DFT results

compound & space group & system & functional & remark & IP [eV] & observed \\
\hline
ordered InTe$_{0.25}$Se$_{0.25}$S$_{0.5}$ & Pm & nanosheet, 1L nanosheet & HSE06@PBE & doubtful & 6.01 & - \\
altaite (lead(II) telluride) & - & (001) face, 16.1 Å slab & PW91 & - & 4.41 & PbTe (Fm-3m): ionisation energy = 5 eV (sum of gap and electron affinity) \\
GeSb$_2$Te$_4$ (GST-124) & No. 160 & freestanding sheet, 1L & rev-vdW-DF2 & doubtful & 4.76 & - \\
Ge₃SSeTe(010) surface & Cm, no. 8 & 4.0-Å-thick slab & RPBE & - & 4.93 & - \\
Ga$_2$AsP (010) surface & No. 8 & 17.6 Å slab & GGA-PBEsol & - & 5.03 & - \\
B$_6$N$_3$AsP$_2$ (10$\bar{1}$0) surface & No. 157 & 13.0 Å slab & LDA & - & 4.42 & - \\
MoSTe & P-3m1 & sheet, 3 layers & HSE & doubtful & 3.95 & - \\
WSSe & No. 8 & freestanding sheet, 2-layer slab & PBE+D3(BJ) & doubtful & 5.24 & - \\
NaBiF6 & Fm-3m & (001) surface, 4.3 Å film & r²SCAN & - & 10.30 & - \\
Si2CGe & I-42d & (110) surface, 3.5 Å film & rev-vdW-DF2 & - & 5.12 & - \\
LaCuOS & P4/nmm & (100) surface, 4.0 Å film & PBE+D3(BJ) & - & 4.29 & - \\
InGaMgO$_4$ (11$\bar{2}$0) surface & No. 160 & 8.4 Å slab & GGA-PBEsol & - & 6.03 & - \\
CdAl$_2$SnSb$_4$ (010) surface & No. 8 & 4.5 Å slab & GGA-PBEsol & - & 4.98 & - \\
In$_3$P$_2$Sb (100) surface & No. 119 & 4.3 Å slab & HSE06+D3(BJ) & - & 5.10 & - \\
AlSb & F-43m & (110) surface, 10.9 Å film & GGA-PBEsol & - & 4.86 & ionisation energy = 5.22 eV ((110) face) \\
anatase-type zirconium oxide (110) surface & - & 8.5 Å slab & GGA-PBEsol & - & 6.35 & - \\